First-principles data

| Formula | Symmetry | Case | Functional | Remark | Mean atomic volume [A^3/atom] | expt. |
|---|---|---|---|---|---|---|
| Cu2ZnSnSe4 | I-42m | - | vdW-DF-cx | - | 23.8 | volume 22.93 Å³/atom (diffraction) |
| Cd2Al3 | P-3m1 | - | PET-OMAD-S (machine-learned potential) | - | 20.9 | - |
| Ga6N4PAs | P3m1 | - | SevenNet-0 (machine-learned potential) | doubtful: it relaxed to a cell whose proportions differ from the given one's by over 8% | 14.5 | - |
| In2Ga3AlAs6 | #21 | (001) biaxial strain, ε = +1.5% | DFT-PBEsol | - | 24.8 | - |
| Sr5CaO6 | #12 | (010) biaxial strain, ε = -2% | MACE-MPA-0 (machine-learned potential) | - | 16.5 | - |
| SrMg2Au2Sn2 | #166 | - | PET-MAD-S 1.6 (machine-learned potential) | - | 23.8 | - |
| Magnéli phase Ti9O17 | - | (010) biaxial strain, ε = -1% | DFT-r2SCAN | - | 10.4 | unstrained Ti9O17 (P-1): volume 10.53 Å³/atom (diffraction) |
| TiNi5Cu2 | #139 | (001) biaxial strain, ε = +1.6% | DFT-HSE06 | - | 11.4 | - |
| Sc4RhCo2Zn | #166 | - | DFT-r2SCAN | doubtful: a missing or small moment may come from starting with too little spin, or none | 16.2 | - |
| HfNiGa | #189 | - | DFT-PBEsol | - | 14.9 | - |
| B20 manganese silicide | - | at a pressure of 15 GPa | DFT-r2SCAN | doubtful | 10.7 | MnSi (P213) at ambient pressure: volume 11.82 Å³/atom (diffraction) |
| ordered MgTiIrIn0.5Al0.5 | #115 | (001) biaxial strain, ε = +1% | DFT-r2SCAN | - | 15.9 | - |
| Mn2CoSn | #216 | - | PET-OMat-S (machine-learned potential) | - | 13.8 | - |
| BaAgAlF6 | P312 | at 3 GPa | DFT-r2SCAN | - | 15.4 | - |
| Li2PtH6 (lithium hexahydridoplatinate(IV)) | #225 | [110] axis strained uniaxially by -1% | vdW-DF-C09 | - | 8.0 | - |
| In8P3Sb5 | Cm | Cm order with 54% unlike pairs | DFT-PBEsol | - | 30.9 | - |
| FeCu2Al4 | #160 | - | DFT-r2SCAN | - | 13.6 | - |
| BaY2Se3 | P-3m1 | P3m1 order with 17% unlike pairs | DFT-PBEsol | - | 26.3 | - |
| Ti2TaNbNi2Al10 | I4/mmm | - | SevenNet-l3i5 (machine-learned potential) | - | 15.5 | - |
| TaC (tantalum(IV) carbide) | #189 | - | rev-vdW-DF2 | - | 12.0 | TaC (Fm-3m): volume 11.04 Å³/atom (diffraction) |
| high quartz (silicon(IV) oxide) | - | - | DFT-HSE06 | - | 13.7 | volume 13.23 Å³/atom (diffraction) |
| ordered Sr0.5Ca0.5CrO4 | #119 | - | PET-OMAD-S (machine-learned potential) | - | 14.4 | - |
| ZrNbMo2Cr4C4 | #107 | at a pressure of 7.5 GPa | DFT-PBEsol | - | 11.0 | - |
| TiNi2Al5 | #8 | - | DFT-HSE06 | - | 14.0 | - |
| ZrGeSi4N8 | #82 | - | BEEF-vdW | - | 11.0 | - |
| Sc3IrO6 | #148 | (0001) biaxial strain, ε = -1% | DFT-r2SCAN | - | 11.8 | - |
| σ-Ta2Al | #136 | (001) biaxial strain, ε = +1.2% | DFT-PBEsol | - | 17.0 | - |
| ordered In0.2Ga0.8P0.4As0.6 | #44 | (001) biaxial strain, ε = -1.5% | DFT-PBEsol | - | 22.3 | - |
| Ge2H4O2SSe | #7 | at a pressure of 4 GPa | r²SCAN+D3(BJ) | - | 12.5 | - |
| PbZrSi2O7 | #5 | - | DFT-r2SCAN | - | 13.1 | - |
| columbite-type cadmium metaniobate | - | - | DFT-r2SCAN | - | 12.5 | - |
| In2PbMnCl6 | #148 | - | MACE-MPA-0 (machine-learned potential) | - | 30.4 | - |